Computed values

compound & space group & method & result & measured \\
\hline
tetragonal ordered LaMg$_{0.8}$Zn$_{0.2}$ & P4/mmm & r2SCAN & PDOS(E$_F$) of lanthanum 5d orbitals per eV per atom of La 1.29; PDOS(E$_F$) of lanthanum 4f orbitals per eV per atom of La 0.11; PDOS(E$_F$) of zinc 3d orbitals per eV per atom of Zn 0.014 & - \\
cubic PdFr$_2$H$_6$ & Fm$\bar{3}$m & r2SCAN+SOC & valence-band spin splitting 0.00 meV; spin-splitting parameter α of the valence band 0.00 eV Å; magnitude of the conduction-band spin splitting 0.00 meV; conduction-band spin-splitting constant α 0.00 eV Å & - \\
monoclinic FeBr$_2$ & C2/m & r2SCAN+U+rVV10 & V$_{zz}$ at the Fe nucleus 20.0 ×10²¹ V/m²; Fe-site field-gradient asymmetry parameter 0.08; V$_{zz}$ at the Br nucleus -4.30 ×10²¹ V/m²; Br-site field-gradient asymmetry parameter 0.28; magnitude of e²qQ/h at the Br site 32.1 MHz; highest nuclear quadrupole resonance frequency of bromine 16.3 MHz & - \\
rhombohedral Hf$_3$CrSe$_8$ & R$\bar{3}$m & r2SCAN+rVV10 & Bader volume averaged over Cr sites 10.7 Å3; Bader volume averaged over Hf sites 12.9 Å3; Bader volume averaged over Se sites 30.7 Å3 & - \\
tetragonal NbScO$_4$ & I4$_1$/a & r2SCAN+SOC & valence-band spin splitting 0.00 meV; spin-splitting parameter α of the valence band 0.00 eV Å; magnitude of the conduction-band spin splitting 0.00 meV; conduction-band spin-splitting constant α 0.00 eV Å & - \\
tetragonal Mg$_2$CaSbN & P4/mmm & r2SCAN shifted to the HSE06 gap & n$_∞$ 3.44; optical dielectric constant 11.9; index of refraction n for 589 nm light 3.37; Δn(λ → ∞) 0.102; optical anisotropy Δn (589 nm) 0.317; direct-transition absorption onset at α = 1 × 10⁴ cm⁻¹ 0.70 eV & - \\
BaAuZn2Ga & Imm2 & r2SCAN & Bader volume averaged over Ba sites 26.0 Å3; Bader volume averaged over Au sites 26.6 Å3; Bader volume averaged over Zn sites 19.4 Å3; Bader volume averaged over Ga sites 20.8 Å3 & - \\
Ac2CoSnO6 & C2/m & r2SCAN+U shifted to the HSE06 gap & direct-transition absorption onset at α = 1 × 10⁴ cm⁻¹ 4.39 eV; calculated absorption threshold measured from the band-gap energy 0.49 eV; direct-transition absorption onset at α = 10 × 10⁴ cm⁻¹ 5.44 eV; optical absorption coefficient for vertical transitions at a wavelength of 589 nm 0.00 per μm; ideal solar cell efficiency for a 0.5 μm thick absorber with direct absorption only 0.0 % & - \\
orthorhombic Au$_5$Cu$_6$Si & Immm & r2SCAN & shortest Cu–Si distance 2.40 angstrom; shortest Cu–Au distance 2.60 angstrom & - \\
cubic IrFr$_3$H$_6$ & Fm$\bar{3}$m & r2SCAN & r²SCAN energy gap without spin-orbit interaction 3.17 eV & - \\
rhombohedral Hf$_5$Sc$_3$P$_8$ & R$\bar{3}$m & r2SCAN & rigidity modulus 83.6 GPa; elastic modulus 207 GPa; Poisson ratio (ν) 0.24; density ρ 7.31 g/cm^3; bulk modulus (K) 132 GPa; A^U 0.87 & - \\
hexagonal SrLiP & P6$_3$/mmc & r2SCAN & V$_{zz}$ at the Li nucleus 0.36 ×10²¹ V/m²; Li-site field-gradient asymmetry parameter 0.00; magnitude of e²qQ/h at the Li site 0.350 MHz; highest nuclear quadrupole resonance frequency of lithium 0.175 MHz; V$_{zz}$ at the Sr nucleus -1.65 ×10²¹ V/m²; Sr-site field-gradient asymmetry parameter 0.00 & - \\
monoclinic U$_2$Ce$_4$O$_{11}$ & C2 & r2SCAN+U & bandgap calculated with spin–orbit coupling (SOC) 0.00 eV & - \\
monoclinic RhCa$_2$Ge$_2$ & C2/m & r2SCAN & V$_{zz}$ at the Rh nucleus -5.28 ×10²¹ V/m²; Rh-site field-gradient asymmetry parameter 0.27 & - \\
hexagonal YbKO$_2$ & P6$_3$/mmc & r2SCAN & net spin moment 0.25 μB per atom & YbKO2 (R-3m): saturation moment per atom = 0.3675 μB (powder, 0.54 K, pulsed-field magnetization) \\
C35H24N2O14Rh2 & P-1 & r2SCAN+rVV10 & distance to the convex hull 208 meV atom⁻¹; energy of cohesion 5.39 eV/atom; density ρ 1.79 g/cm^3 & - \\
monoclinic C$_3$H$_7$BaN$_3$O$_3$S$_3$ & P2$_1$/c & r2SCAN+rVV10 & b-axis electron effective mass 2.7 m0; electron effective mass at 2° from the c axis 3.6 m0; effective mass of electrons at an angle of 2° to the normal of the (100) plane 14 m0 & - \\
orthorhombic SnMnAgSe$_4$ & Imma & r2SCAN & site-projected magnetic moment of Ag -0.03 μB; site-projected magnetic moment of Mn 3.98 μB & - \\
tetragonal Sc$_3$MgS$_4$ & I4/mmm & r2SCAN & unscreened Drude ħω_p 4.71 eV; smallest principal Drude plasma energy ħω_p 2.42 eV; energy of the lowest plasmon mode 2.48 eV; spectral width of the transmission window above the plasmon 1.27 eV; plasmonic quality factor −ε$_1$/ε$_2$ at 633 nm 1.7; percentage of solar radiation absorbed by an opaque slab 38 % & - \\
RbNaTiS3 & Cmcm & r2SCAN+rVV10 shifted to the HSE06 gap & calculated absorption threshold measured from the band-gap energy 0.20 eV; direct-transition absorption onset at α = 10 × 10⁴ cm⁻¹ 2.69 eV; optical absorption coefficient for vertical transitions at a wavelength of 589 nm 0.00 per μm; ideal solar cell efficiency for a 0.5 μm thick absorber with direct absorption only 12.3 % & - \\
monoclinic Pt$_2$Sc$_2$SbAs & Pm & r2SCAN & DOS at the Fermi level (SOC included) 0.002 per eV per atom & - \\
Nb3V4Fe2 & P-1 & r2SCAN & worst-axis resistivity scaling figure of merit ρ$_0$ × λ 19.4 ×10⁻¹⁶ Ω m²; transport spin polarization P$_t$ -47 % & - \\
rhombohedral V$_4$C$_3$ & R$\bar{3}$m & r2SCAN & calculated band-gap energy 0.00 eV & - \\
La2NiPd3Ga2 & P3m1 & r2SCAN & worst-axis resistivity scaling figure of merit ρ$_0$ × λ 22.8 ×10⁻¹⁶ Ω m² & - \\
rhombohedral SnSc$_2$NiO$_6$ & R3 & r2SCAN+U & VB1–VB2 splitting in the spin channel of the VBM 0.00 eV & - \\
Rb2BO2(OH) & Pnma & r2SCAN & ΔE(VB1–VB2) 0.00 eV & - \\
Fr4OBr2 & I4/mmm & r2SCAN+rVV10 & calculated band-gap energy 0.36 eV & - \\
monoclinic Sn$_4$O$_9$P$_2$ & P2$_1$/c & r2SCAN & single-crystal elastic constant C11 46.7 GPa; single-crystal elastic constant C12 12.0 GPa; single-crystal elastic constant C13 1.8 GPa; single-crystal elastic constant C22 63.3 GPa; single-crystal elastic constant C23 7.8 GPa; single-crystal elastic constant C33 33.1 GPa & - \\
MnPt4Cu3 & I4/mmm & r2SCAN & net spin moment 0.00 μB per atom & - \\
triclinic C$_9$H$_{12}$O$_3$ & P$\bar{1}$ & HSE06 & calculated direct band gap 5.16 eV; bandgap calculated with spin–orbit coupling (SOC) 5.15 eV & - \\
monoclinic Mg$_3$Cs$_2$I$_8$ & C2/m & r2SCAN+rVV10 & formation energy from the elements -1.35 eV/atom & - \\
tetragonal Cr$_5$B$_2$P & I4/mcm & r2SCAN & Im ε$_{inter}$ at ħω = 3 eV 17; Im ε$_{inter}$ at ħω = 5 eV 11 & - \\